DFT results

| formula | space group | case | theory | remark | result | experiment |
|---|---|---|---|---|---|---|
| ordered BaMg0.5Zn0.5Ge | P-4m2 | - | PBEsol | - | average DOS within approximately ±0.4 eV of the Fermi level 0.196 states/eV per atom; maximum phonon frequency at Γ (simulation cell) 266.0 cm^-1; alloy formation enthalpy from the P4/nmm parent compounds BaMgGe and BaZnGe 9.713 meV/atom | - |
| CaAl2S4 | Cccm | - | TPSS | doubtful | hole conductivity effective mass (directional harmonic mean) 0.795 m₀ | - |
| Ta2TiMo3 | P4/mmm | - | PBEsol | - | bulk resistivity at room temperature 11.7 uOhm cm | - |
| LiSr2NS | P4/mmm | - | SevenNet-l3i5 (machine-learned potential) | - | K_0 51 GPa | - |
| Ga4N2AsSb | P3m1 | - | MACE-MPA-0 (machine-learned potential) | without LO-TO splitting | highest Γ-point phonon frequency 499 cm^-1 | - |
| Pd2AuCu | P4/mmm | - | EAM (force field) | - | K_0 165 GPa | - |
| YFI2 | P6_3/mmc | - | vdW-DF3-opt1 | - | cell volume per atom 27.4 Å3/atom | - |
| Mg2PtO4 | Cmmm | - | PBEsol | - | polycrystalline transverse sound velocity 3.208 km/s; θ_D from elastic constants 475.9 K | - |
| CaFe2Si2 | I4/mmm | under uniaxial strain of +2% in the [100] direction | r2SCAN | - | unit-cell edge length c 10.49 angstrom; mass density 4.399 g/cm3; mean nearest-neighbor separation 2.488 angstrom; distance from iron to the closest atom in its first coordination shell 2.359 angstrom; longest Fe–X distance (X = first-shell neighbor) 2.391 angstrom; avg. transverse strain ε_T -0.676 % | unstrained CaFe2Si2 (I4/mmm): c = 10.185 Å (powder X-ray diffraction) |
| Sr2Ir2AlSi | P4mm | biaxial ε_∥ = -1.5%, (001) plane | PBEsol | - | frequency of the lowest Γ-point optical mode (negative values denote imaginary frequencies) 105.3 cm^-1 | - |
| KAuSe | Cmcm | - | HSE06 | doubtful: two programs disagree under PBEsol | unit-cell edge length c 7.078 angstrom | a = 6.494, b = 8.107, c = 6.672 Å (diffraction, on the paper's own axes) |
| Cd3Mg2STe4 | R3m | - | PET-OMAD-S+D3(BJ) (machine-learned potential) | - | frequency of the lowest Γ-point optical mode (negative values denote imaginary frequencies) 18.94 cm^-1; lattice thermal conductivity at 300 K, averaged over x, y and z 2.339 W/mK; basal-plane (⊥ c) lattice thermal conductivity at T = 300 K 2.669 W/mK; c-axis component of the lattice thermal conductivity tensor at 300 K 1.678 W/mK; mean phonon thermal conductivity κ_ph at 300 K, excluding phonon-isotope scattering 2.370 W/mK | - |
| RbPbSbBr6 | P312 | - | r2SCAN | - | m_e* 0.67 m₀ | - |
| SiF4 | I-43m | pressurized to 6 GPa | HSE06+D3 | - | frequency of the lowest Γ-point optical mode (negative values denote imaginary frequencies) 205.6 cm^-1 | - |
| InAl2AsP2 | P3m1 | - | GW (G0W0@r²SCAN) | - | calculated band gap 2.18 eV | - |
| wurtzite BeO | - | +1.8% shear deformation between [0001] and [1-100] | r²SCANh | - | calculated minimum direct band gap 9.406 eV | unstrained BeO (P63mc): band gap = 10.6 eV |
| GdSiO | C2/m | under uniaxial strain of -1% in the [11-20] direction | r2SCAN | - | cell volume per atom 17.7 Å3/atom | - |
| Mg2GeO4 | Fddd | - | r2SCAN | - | m_e* 0.35 m₀ | - |
| ordered In0.8Al0.2P0.2As0.8 | Imm2 | under uniaxial strain of +3% in the [100] direction, other dimensions fixed | r2SCAN | - | frequency of the lowest Γ-point optical mode (negative values denote imaginary frequencies) 47.80 cm^-1 | - |
| MgCu2Ga2S5 | Cm | - | PBEsol | - | hole conductivity effective mass (directional harmonic mean) 0.692 m₀; Hill shear modulus 29.56 GPa; VRH-averaged elastic modulus E 78.90 GPa; maximum phonon frequency at Γ (simulation cell) 397.2 cm^-1; VRH Poisson's ratio 0.335; isotropic aggregate V_P 5.502 km/s | - |
| BeCdSeTe | Pmm2 | biaxial ε_∥ = +1%, (100) plane | HSE06 | - | calculated band gap 1.67 eV | - |
| Rb2Ag2SeTe | P-6m2 | - | r²SCAN+D3(BJ) | - | calculated band gap 0.23 eV | - |
| Ti2ZnAl3 | P6_3/mmc | - | PET-OMAD-S (machine-learned potential) | - | Hill shear modulus 78.62 GPa; VRH-averaged elastic modulus E 191.0 GPa; elastic stiffness c11 225.3 GPa; elastic stiffness c12 46.81 GPa; elastic stiffness c13 61.49 GPa; elastic stiffness c33 214.8 GPa | - |
| ordered Sn0.0625Ge0.75Si0.1875 | P3m1 | biaxial ε_∥ = -1.5%, (0001) plane | HISS | - | calculated band gap 0.47 eV | - |